Formula  Space group  Functional  Remark  ΔE$_{f}$ [eV/atom]  experimental value
LaPdAl  C2/m  DFT-PBEsol  -  -0.74  -
Mn3Zn  R-3m  PET-OMat-S (machine-learned potential)  -  0.07  -
MgMnSTe  P4/mmm  DFT-r2SCAN  not the ground state  -0.92  -
Mn$_{3}$Co$_{4}$Pt$_{3}$  P3m1, #156  DFT-r2SCAN  doubtful: it includes the strain energy of another functional's geometry  0.15  -
Cs$_{2}$AgAuCl$_{5}$F  Fmm2, #42  DFT-r2SCAN  -  -1.42  -
Ag$_{3}$VS$_{3}$Te  R3m, #160  DFT-r2SCAN  -  -0.43  -
H$_{8}$TiAs$_{2}$F$_{6}$  P$\bar{3}$m1, #164  r²SCAN+D3(BJ)  -  -1.39  -
PtNi3  I4/mmm  DFT-PBEsol  -  -0.07  -
C$_{8}$H$_{6}$N$_{2}$O$_{2}$Se$_{4}$  P$\bar{1}$, #2  HSE06+D3(BJ)  -  -0.06  -
C$_{2}$H$_{6}$O$_{6}$  P2$_{1}$/c, #14  vdW-DF-C09  doubtful: it includes the strain energy of another functional's geometry  -1.14  formation enthalpy -1.056 eV/atom (298 K, combustion calorimetry)
HfZr$_{2}$SiC$_{4}$  P3m1, #156  DFT (LDA)  doubtful: it includes the strain energy of another functional's geometry  -0.13  -
In$_{3}$Al$_{3}$N$_{4}$As$_{2}$  P3m1, #156  PET-OMat-S (machine-learned potential)  -  -0.24  -
Y3Ru2Pb  P4/mmm  PET-OMat-S (machine-learned potential)  -  -0.40  -
CaScTl$_{6}$  P4/mmm, #123  TPSS  doubtful: it includes the strain energy of another functional's geometry  -0.18  -
YLu2As3  I4/mmm  DFT-PBEsol  -  -1.50  -
NiCu2Sn4  C2/m  PET-OMat-S (machine-learned potential)  -  -0.09  -
Cu$_{8}$Ge  I4/mmm, #139  SCAN+rVV10  doubtful: it includes the strain energy of another functional's geometry  -0.02  -
Mn$_{2}$Pt$_{3}$Ni$_{3}$  Cm, #8  DFT-r2SCAN  not the ground state  -0.16  -
WAlS$_{4}$  C2/m, #12  DFT-PBEsol  -  -0.71  -
ZrPd$_{2}$Si$_{3}$  I4/mmm, #139  DFT-PBEsol  -  -0.69  -
In3AlSb4  C2/c  DFT-r2SCAN  doubtful: it includes the strain energy of another functional's geometry  -0.01  -
Sc$_{6}$AlGaO  P4/nmm, #129  OFR2  doubtful: it includes the strain energy of another functional's geometry  -0.96  -
Sr$_{3}$PbHf$_{2}$O$_{9}$  P$\bar{3}$m1, #164  DFT (LDA)  doubtful: it includes the strain energy of another functional's geometry  -3.10  -
Ca2Ag2Ni7Au  Pm  DFT-PBEsol  -  -0.10  -